ordered In0.5Ga0.5P0.5Sb0.5 in No. 160, -0.5% biaxial strain in the (0001) plane by GGA-PBEsol -> cell length a 4.207 angstrom, c-axis length 41.92 angstrom, theoretical density 5.229 g/cm3, ⟨d_NN⟩ 2.512 angstrom, minimum first-shell distance around P 2.359 angstrom, longest P bond length in the first coordination shell 2.567 angstrom
C14 Laves phase ThMn2 in P63/mmc, +3% shear strain between [0001] and [1-100] by DFT-LDA -> density of states within about 0.4 eV of the Fermi energy 1.622 states/eV per atom, spin polarization ratio near the Fermi energy -14.45 %, maximum atom-resolved spin moment 2.364 μB
Al4Ni3Pt in No. 6 by r²SCAN+rVV10 -> density of states within about 0.2 eV of the Fermi energy 0.337 states/eV per atom
PdNiSi in F-43m by SCAN (remark: doubtful: it includes the strain energy of another functional's geometry) -> enthalpy of formation -0.2 eV per atom
gallium antimonate in No. 152 by PBE0@PBE -> calculated band gap 4.6 eV
GST-124, 2D sheet, on the lattice of SnSb2Te4 by GGA-PBEsol -> electron affinity (EA) 4.4 eV
lithium calcium aluminium fluoride in No. 163 by PBE+D3(BJ) -> calculated E_g (direct) 7.621 eV; vs observed: band gap 12.65 eV (Li2ZrF6 type)
purple plague (AuAl2) in Fm-3m, on the lattice of AuGa2 by r²SCAN+D4 -> B_0 100 GPa
Zr2PbBaO6 in No. 25 by HSE06@PBE -> calculated E_g (direct) 4.910 eV
CsCl-type RuHf by GGA-PBEsol -> cell length a 3.210 angstrom, theoretical density 14.03 g/cm3, ⟨d_NN⟩ 2.780 angstrom; vs observed: a = 3.233 Å (diffraction)
NiPdGe2 in No. 26, -4.5% biaxial strain in the (001) plane, other dimensions held by WC -> calculated band gap 0.0 eV
dolomite (MgCaC2O6) by r2SCAN meta-GGA -> V/N 11 Å³ per atom; vs observed: volume 10.65 Å³/atom (diffraction)
PdNi in R-3m by SevenNet-0 (machine-learned potential) -> enthalpy of formation 0.1 eV per atom
ordered Si0.5Ge0.5 in No. 40, +0.8% uniaxial strain along [100] by GGA-PBEsol -> V/N 22 Å³ per atom
ordered Mg0.5Cd0.5SnAs2 in No. 82 by GGA-PBEsol -> enthalpy of formation -0.2 eV per atom
AgHF2 in R-3m by GGA-PBEsol -> V/N 14 Å³ per atom